DFT results

When MnZnF4 in Pnc2 is calculated with GGA-PBEsol (remark: not the ground state; doubtful: two programs disagree under PBEsol), the calculated band gap is 0.93 eV. When Hf<sub>2</sub>ZrN<sub>2</sub> in R3m is calculated with r²SCAN, the reflectance R at λ = 589 nm is 49.11 %, the 589 nm refractive index is 2.749, the extinction coefficient at 589 nm is 2.748, the 193 nm refractive index is 2.384 and the extinction coefficient at 193 nm is 1.749. We ran PET-OMat-S (machine-learned potential) on ordered BeHg<sub>0.5</sub>Zn<sub>0.5</sub>Se<sub>0.5</sub>Te<sub>1.5</sub> in Pmm2 and found that its mean atomic volume is 26.1 Å3/atom. We ran r²SCAN on ScCoZn in Imma (+1% (100) biaxial strain) and found that its largest Co–ligand distance in the first coordination shell is 2.952 Å and its strain perpendicular to the (100) plane is -0.981 %. When a sheet of CrOCl (chromium(III) oxide chloride) (uniaxial strain ε<sub>yy</sub> = -0.5%, y in-plane and ⊥ shortest lattice vector) is calculated with r²SCAN, the IP is 6.46 eV. We ran GGA-PBEsol on Bi<sub>2</sub>Sn<sub>3</sub>P<sub>6</sub> in R3m (in the Bi<sub>2</sub>Sn<sub>3</sub>As<sub>6</sub> lattice) and found that its mean density of states in a window of roughly ±0.4 eV centred on E<sub>F</sub> is 0.251 states/eV per atom. When UBi<sub>2</sub>O<sub>6</sub> in P-3m1 (+3% (0001) biaxial strain) is calculated with GGA-PBEsol, the mean atomic volume is 14.1 Å3/atom. When KNaTl2Cl8 in I-4 (-3% uniaxial strain along [100]) is calculated with GGA-PBEsol (remark: doubtful), the hole effective mass m<sub>h</sub>* harmonically averaged over directions is 1.821 m_0. We ran r²SCAN on ordered Mg<sub>0.5</sub>Zn<sub>0.25</sub>Cd<sub>0.25</sub>O in C2/m and found that its median energy of optical transitions is 9.480 eV. When NaInO<sub>2</sub> (sodium indate) in R-3m is calculated with r²SCAN, the mean atomic volume is 12.4 Å3/atom. When ZrCrP in Pnma is calculated with r²SCAN, the polycrystalline transverse sound velocity is 4.164 km/s and the Debye temperature Θ<sub>D</sub> from the average sound velocity is 550.5 K. We ran r²SCAN on ordered Ta<sub>8</sub>Al<sub>0.5</sub>Ga<sub>0.5</sub> in C2/m (P = 7.5 GPa) and found that its mean atomic volume is 17.2 Å3/atom. We ran N12 on RbSnBi in P63mc and found that its stiffness matrix element C44 is 10.96 GPa, its VRH Poisson's ratio is 0.256, its longitudinal sound speed in the polycrystalline material is 2.418 km/s, its polycrystalline transverse sound velocity is 1.386 km/s and its Debye temperature Θ<sub>D</sub> from the average sound velocity is 132.5 K. We ran MACE-MPA-0 (machine-learned potential) on Sr<sub>3</sub>Y<sub>4</sub>O<sub>9</sub> in R3 (remark: without LO-TO splitting) and found that its highest optical phonon frequency at Γ is 618 cm⁻¹. When B2 CuZn is calculated with r²SCAN, the mean atomic volume is 12.5 Å3/atom. Experimentally, CuZn (Pm-3m) has a volume of 12.77 Å³/atom (diffraction). When HfVPt<sub>2</sub>Se<sub>8</sub> in P2/m (ferromagnetically ordered) is calculated with HSE06+D3(BJ), the calculated band gap is 0.00 eV. When MgCd3SeTe3 in P3m1 is calculated with LDA, the hole effective mass m<sub>h</sub>* harmonically averaged over directions is 0.197 m_0. We ran RPA@r2SCAN on MgZnGaAl<sub>2</sub> in I4mm and found that its heat of formation is -0.05 eV atom⁻¹. When LuFeNSe in P4/mmm is calculated with LDA+U (remark: not the ground state), the mean density of states in a window of roughly ±0.2 eV centred on E<sub>F</sub> is 0.617 states/eV per atom, the mean magnitude of the group velocity on the Fermi surface is 2.306 10⁵ m/s, the spin polarisation in the vicinity of the Fermi level is -80.12 % and the maximum atom-resolved spin moment is 3.400 μ_B. We ran r²SCAN on MnFeNi6 in P4/mmm and found that its net spin moment is 1.34 μB per atom. When ordered MnNi<sub>2</sub>Si<sub>0.5</sub>Ge<sub>0.5</sub> in P4/mmm is calculated with GGA-PBEsol, the mean density of states in a window of roughly ±0.2 eV centred on E<sub>F</sub> is 0.744 states/eV per atom, the spin polarisation in the vicinity of the Fermi level is -32.31 %, the Hill shear modulus is 36.61 GPa, the polycrystalline Young's modulus (Hill) is 103.2 GPa, the stiffness matrix element C11 is 259.9 GPa and the stiffness matrix element C12 is 118.1 GPa. We ran GGA-PBEsol on rhombohedral double perovskite Ba<sub>2</sub>BiSbO<sub>6</sub> and found that its average electron effective mass is 0.37 m_0. We ran SCAN on Al6PAs5 in R3 (remark: doubtful: it includes the strain energy of another functional's geometry) and found that its heat of formation is -0.62 eV atom⁻¹. We ran PBE0 on CdZnS2 in Pna21 and found that its calculated direct band gap is 3.339 eV.